First-principles data

[r2SCAN] monoclinic Pd₈Zn₂Sb (C2/m): volume per atom = 15.2 Å^3/atom
[PBEsol] rhombohedral CoNiGe₂Si₂ (R3m), under biaxial strain of +2% in the (0001) plane: volume per atom = 14.1 Å^3/atom
[MACE-MPA-0+D3(BJ) (machine-learned potential)] Hf2Pt2S3Se5 (P3m1), at 8 GPa: volume per atom = 19.2 Å^3/atom
[HSE06+D3] monoclinic ZrPt₂S₆ (C2/m), -0.5% strain applied along the [010] axis: volume per atom = 20.3 Å^3/atom
[r2SCAN] Cd2Si2PAs3 (P1), P1 order with 58% unlike pairs: volume per atom = 23.6 Å^3/atom
[PBEsol] monoclinic NaGaCl₃Br (Cm), Cm configuration, 44% heteroatomic pairs: volume per atom = 29.6 Å^3/atom
[PBEsol] rhombohedral La₂FeHgO₆ (R3), R3 configuration, 43% heteroatomic pairs: volume per atom = 13.2 Å^3/atom
[MACE-MPA-0 (machine-learned potential)] rhombohedral Sc₂CoVO₆ (R3): volume per atom = 11.3 Å^3/atom
[PET-OMAD-S (machine-learned potential)] tetragonal AuZn₂Ga (P4/mmm): volume per atom = 15.5 Å^3/atom
[r2SCAN] monoclinic MgCu₂SiSSe₃ (Cm), under biaxial strain of +0.8% in the (001) plane: volume per atom = 21.1 Å^3/atom
[sX-LDA] tetragonal K₂TeCl₄I₂ (I4/m): volume per atom = 31.3 Å^3/atom
[HSE06] LiLaPt2Al2 (P-3m1): volume per atom = 18.9 Å^3/atom
[r2SCAN] monoclinic Ca₂SnZnO₄ (P2/m), under 16 GPa pressure: volume per atom = 12.2 Å^3/atom
[BEEF-vdW] trigonal Hf₃S₅Te (P3m1), under biaxial strain of +2.4% in the (0001) plane: volume per atom = 26.4 Å^3/atom
[r2SCAN] monoclinic Sr₃Mg₂P₄ (C2/m): volume per atom = 24.5 Å^3/atom
[MACE-MPA-0 (machine-learned potential)] anti-CdI2-type Ta₂C, under biaxial strain of -4.5% in the (101̄0) plane: volume per atom = 13.1 Å^3/atom; vs observed: unstrained Ta2C (P-3m1): volume = 13.77 Å³/atom (293 K, diffraction)
[rVV10] monoclinic Mo₂PtS₆ (C2/m), under 6 GPa pressure: volume per atom = 17.8 Å^3/atom
[r2SCAN] beta-BeO, under biaxial strain of +2% in the (100) plane: volume per atom = 7.3 Å^3/atom; vs observed: unstrained BeO (P42/mnm): volume = 6.97 Å³/atom (diffraction)
[HSE06] scheelite-type YVO₄ (I4₁/a): volume per atom = 11.8 Å^3/atom; vs observed: YVO4 (I41/amd): volume = 13.28 Å³/atom (diffraction)
[SG4] tetragonal TaCu₂ (I4/mmm): volume per atom = 13.6 Å^3/atom
[HSE06] hexagonal TiPdGe (P6̄2m), +1% strain applied along the [11̄00] axis: volume per atom = 15.5 Å^3/atom; vs observed: unstrained TiPdGe (P-62m): volume = 15.52 Å³/atom (293 K, diffraction)
[SevenNet-0+D3(BJ) (machine-learned potential)] monoclinic In₂Ga₃P₅ (Cm), -1.2% strain applied along the [010] axis: volume per atom = 22.0 Å^3/atom
[HISS] monoclinic CoCu₄Al₅ (C2/m): volume per atom = 13.4 Å^3/atom
[PBEsol] trigonal Pb₃Nb₂SnO₉ (P3̄m1): volume per atom = 13.4 Å^3/atom
[HISS] trigonal Ti₃SbO₂ (P3̄m1), under 6 GPa pressure: volume per atom = 12.1 Å^3/atom
[PBEsol] ScGa2Al4P7 (Imm2): volume per atom = 21.1 Å^3/atom
[r2SCAN] rhombohedral AlGa₄NSb₄ (R3m): volume per atom = 25.1 Å^3/atom
[LAK] cubic IrSn₂ (Fm3̄m): volume per atom = 22.0 Å^3/atom; vs observed: volume = 21.22 Å³/atom (diffraction)
[PET-MAD-S 1.6 (machine-learned potential)] SnHg4SeTe4 (I4/mmm): volume per atom = 28.3 Å^3/atom
[MACE-MPA-0 (machine-learned potential)] orthorhombic Lu₃NbO₇ (Cmcm): volume per atom = 12.7 Å^3/atom
[GAM] monoclinic HfAu₄Cd (C2/m): volume per atom = 19.5 Å^3/atom
[HSE06] rhombohedral Rb₃VSeTe₃ (R3m): volume per atom = 41.5 Å^3/atom